Computed values

compound; symmetry; functional; result; expt.
As2Co2O5; C2, #5; r²SCAN+U; B0 12 GPa; -
Ni2In-type GaMnPt; -; r²SCAN; net spin moment 1.4 μ_B/atom; saturation moment per atom = 1.05 μB (Ni2In type, powder, magnetometry)